Simulation summary

- Gd2Ti2O5S2 (I4/mmm): DFT-HSE06 computed band gap 1.98 eV; vs expt.: band gap 1.88 eV (powder, diffuse reflectance edge)
- LaSc2Zn3 (P4/mmm): DFT-r2SCAN E_form -0.35 eV/atom